DFT results

Task: estimate the r2SCAN result for TiZn2 (space group P-3m1).
Answer: formation energy -0.2 eV per atom

Task: estimate the PET-OMAD-S (machine-learned potential) result for orthorhombic Ta4Au (space group No. 69) (ε_biax = -3% in the (010) plane, all other strains zero) (remark: without LO-TO splitting).
Answer: highest zone-center phonon frequency 187 cm⁻¹

Q: What does PBEsol give for monoclinic CsI2 (space group No. 12) (-2% (100) biaxial strain) (remark: without LO-TO splitting)?
A: The highest zone-center phonon frequency is 161 cm⁻¹.

Task: estimate the TPSS result for MgCdZnS3 (space group R3m).
Answer: calculated smallest direct gap 1.912 eV

Task: estimate the PBEsol result for Au10ZnAg (space group C2/m).
Answer: formation energy -0.1 eV per atom

Task: estimate the rev-vdW-DF2 result for trigonal HfSn2Te6 (space group No. 164).
Answer: density of states within about 0.2 eV of the Fermi level 0.469 states/eV per atom

Task: estimate the vdW-DF3-opt1 result for Si4GeSn3 (space group Pmm2) (remark: doubtful: it includes the strain energy of another functional's geometry).
Answer: formation energy 0.1 eV per atom

Q: What does PBEsol give for Hf2WIn (space group P4/mmm)?
A: The lowest optical phonon at the zone centre (negative if imaginary) is 99.85 cm⁻¹.

As measured, Cs2TiCl6 (Fm-3m) has a formation enthalpy of -1797 kJ/mol.
Task: estimate the r²SCAN+SOC result for Cs2TiCl6 (space group P-3m1).
Answer: formation energy -2.1 eV per atom

As measured, AgCNS (C2/c) has a band gap of 3.4 eV (powder, nanostructure, diffuse reflectance).
Q: What does HLE17 give for monoclinic AgCNS?
A: The calculated band gap is 3.4 eV.

Q: What does PBEsol give for orthorhombic WAlSe2S2 (space group No. 65) (remark: doubtful: the cell and its end members may not have kept one structure)?
A: The energy of mixing from WAlS4 and WAlSe4 in the Cmmm structure is -23.90 meV/atom.

Q: What does optB88-vdW give for rhombohedral Sr2Pd3In (space group No. 166)?
A: The volume is 22 Å³ per atom.